PtReSe₄ (P3m1), under an applied pressure of 4.5 GPa
functional: r2SCAN+rVV10
calculated energy band gap: 0.00 eV

SnPtS₂Se₂, two-dimensional structure, +2% in-plane uniaxial strain perpendicular to the shortest lattice vector, other dimensions fixed
functional: rev-vdW-DF2
electron effective mass: 0.50 m0

PtCuAl₄ (I422)
functional: MACE-MPA-0 (machine-learned potential)
E_form: -0.48 eV atom⁻¹

ordered Al₀.₂₅In₀.₅Ga₀.₂₅As₀.₅P₀.₅ (Pmm2)
functional: PBEsol
V/N: 24.0 Å^3/atom

ZrSn3Se8 (R-3m)
functional: LDA
E_form: -0.52 eV atom⁻¹

ordered Ge₀.₃₇₅Si₀.₆₂₅ (Cm), +1.5% [100] uniaxial strain
functional: GFN1-xTB (tight binding)
lowest q = 0 optical phonon frequency ν_opt (minus sign if imaginary): 70.60 cm^-1

MgIn₂HfO₆ (P6̄m2)
functional: PBE
density ρ: 6.689 g cm⁻³
mean nearest-neighbor separation: 2.053 Å
lattice parameter along the a axis: 3.544 Å
c-axis length: 12.06 Å
average of the 5 shortest interatomic distances from the Hf site: 2.028 Å

PrV₄Mn₄Co₄ (I4/mmm)
functional: PBE
lattice parameter along the a axis: 8.490 Å
c-axis length: 4.818 Å

EuAu₂Al₂ (P4/nmm)
functional: PBE+U
net spin moment: 0.00 Bohr magnetons per atom

YB6 (Pm-3m)
functional: rSCAN
calculated energy band gap: 0.00 eV

Na2MgC2O6 (R-3), at 7.5 GPa
functional: PET-MAD-S 1.6 (machine-learned potential)
V/N: 9.5 Å^3/atom
lab value: Na2MgC2O6 (R-3) at ambient pressure: volume 10.54 Å³/atom (diffraction)

Ge3Sn2C3 (P3m1)
functional: PBE
density ρ: 6.004 g cm⁻³
mean nearest-neighbor separation: 2.060 Å
lattice parameter along the a axis: 3.266 Å
c-axis length: 14.71 Å
first-shell ⟨d⟩ at the Sn site: 2.246 Å

PbSn₃O₄ (Cm)
functional: rev-vdW-DF2
hole effective mass (harmonic mean over directions): 1.106 m0

ZnSnO₃ (C2/m), +2.4% [010] uniaxial strain
functional: rigid-ion Morse (force field)
E_strain: 4.926 meV atom⁻¹
axial stress under uniaxial loading (tensile positive): 5.369 GPa

BaMn₂Ge₂O₈ (P1̄)
functional: r²SCAN
net spin moment: 0.61 Bohr magnetons per atom

ordered Si₀.₅Ge₀.₅ (Imm2)
functional: GFN1-xTB (tight binding)
V/N: 23.1 Å^3/atom

CaTiO3 (P4mm)
functional: r2SCAN+rVV10+SOC
V/N: 11.6 Å^3/atom
lab value: CaTiO3 (Pnma): volume 11.17 Å³/atom (diffraction)

Li2PbSiO4 (Pmmm)
functional: r²SCAN
calculated energy band gap: 0.00 eV

In₂Sc₄BN₇ (Imm2)
functional: MACE-MPA-0 (machine-learned potential)
E_form: -0.78 eV atom⁻¹

PbSiCSn (Pmm2)
functional: rev-vdW-DF2
V/N: 22.7 Å^3/atom

4H-SiC, -3.6% (0001) biaxial strain
functional: LDA
hole effective mass (harmonic mean over directions): 0.782 m0
E_strain: 55.26 meV atom⁻¹
average in-plane stress (σ_xx + σ_yy)/2 (tensile > 0): -25.77 GPa
lab value: unstrained SiC (4H, P63mc): hole mass 1 m_e (300 K)

GaAlN2 (P4/mmm), -0.8% biaxial strain in the (001) plane
functional: PBEsol
lowest q = 0 optical phonon frequency ν_opt (minus sign if imaginary): 229.8 cm^-1
ε_∞ (isotropic average): 6.430
long-wavelength index of refraction (isotropic average): 2.536
Δn (n_e − n_o): 0.024
lab value: Al0.5Ga0.5N (alloy, P63mc): electronic permittivity 4.4 (film, in the basal plane, infrared ellipsometry)

KYZr₂O₆ (Amm2)
functional: r²SCAN
hole effective mass (harmonic mean over directions): 1.650 m0

Pb₂CGe (R3m)
functional: PBE
density of states within about 0.2 eV of the Fermi energy: 0.269 states/eV per atom

ZrSeTe, sheet, +1% uniaxial strain in its plane, at right angles to a shortest lattice vector
functional: WC
remark: doubtful
workfunction: 4.89 eV

BaSrZr2O6 (Amm2)
functional: PBEsol
remark: without LO-TO splitting
highest phonon wavenumber at q = 0 (without LO–TO splitting): 754 cm^-1

FePtNi (P3m1), -1% (0001) biaxial strain
functional: PBEsol
density of states within about 0.2 eV of the Fermi energy: 0.817 states/eV per atom
average electron speed at the Fermi level: 4.229 10⁵ m/s
degree of spin polarisation around E_F: -56.68 %
highest spin moment of any atom: 2.784 μ_B
E_strain: 4.484 meV atom⁻¹
average in-plane stress (σ_xx + σ_yy)/2 (tensile > 0): -5.265 GPa

Na₄MgTe₂Cl₂ (I4/mmm), -0.75% [110] uniaxial strain
functional: SevenNet-l3i5 (machine-learned potential)
V/N: 25.9 Å^3/atom

InGaZnO₄ (R3m), -0.75% (0001) biaxial strain
functional: r²SCAN
electron effective mass: 0.21 m0
lab value: unstrained InGaZnO4 (R-3m): electron mass 0.2 m_e (Seebeck coefficient against carrier density)

ordered In₀.₇₅Ga₀.₂₅Se (P3m1), -1% [11̄00] uniaxial strain
functional: PBE+D3(BJ)
average transverse strain: 0.239 %

InGaNAs (Pm), +0.5% uniaxial strain along [010]
functional: PBEsol
V/N: 18.6 Å^3/atom

ordered MgZr₀.₅Ti₀.₅O₃ (I4/m)
functional: PBE
remark: doubtful
hole effective mass (harmonic mean over directions): 0.757 m0